Task: estimate the DFT-PBEsol result for BaScCuTe3 (#63).
Answer: atomic volume 28 Å³/atom

Q: What does DFT-PBEsol give for BaAuCuZn (#160)?
A: The atomic volume is 23 Å³/atom.

In the lab, unstrained LaNbO4 (C2/c) shows a volume of 13.95 Å³/atom (diffraction).
Task: estimate the DFT-PBEsol result for scheelite LaNbO4 (+0.8% isotropic strain within the (001) plane).
Answer: atomic volume 14 Å³/atom

Task: estimate the PET-OMat-S+D3(BJ) (machine-learned potential) result for IrPS (P213).
Answer: atomic volume 15 Å³/atom

Q: What does DFT-r2SCAN give for Ag3TiRh4 (#123)?
A: The atomic volume is 15 Å³/atom.

Q: What does DFT-r2SCAN give for SrPbCl4 (#166) (1/1 superlattice)?
A: The atomic volume is 29 Å³/atom.

Task: estimate the DFT-PBEsol result for ordered SrSe0.75Te0.25 (#139).
Answer: atomic volume 31 Å³/atom

Q: What does DFT-r2SCAN give for HfWVN3 (Imm2)?
A: The atomic volume is 10 Å³/atom.

Task: estimate the DFT-r2SCAN result for Cd3Zn3SeTe5 (P3m1) (+1% uniaxial strain along [0001]).
Answer: atomic volume 31 Å³/atom

Q: What does OFR2 give for CaHfSb (#129)?
A: The atomic volume is 25 Å³/atom.

Q: What does DFT-PBEsol give for V3Ru (#63)?
A: The atomic volume is 13 Å³/atom.

Task: estimate the HISS result for MnFe2Pt (#166) (remark: not the ground state).
Answer: atomic volume 15 Å³/atom

Task: estimate the vdW-DF2 result for SrRu2Si2 (#139).
Answer: atomic volume 20 Å³/atom

Q: What does DFT-HSE06 give for Y2ScN2 (#8)?
A: The atomic volume is 17 Å³/atom.

Task: estimate the mBEEF result for WVGe (P4/nmm).
Answer: atomic volume 14 Å³/atom

Task: estimate the DFT-PBEsol result for Ir2Cu2Rh (C2/m) (remark: doubtful: it relaxed to a cell whose proportions differ from the given one's by over 8%).
Answer: atomic volume 13 Å³/atom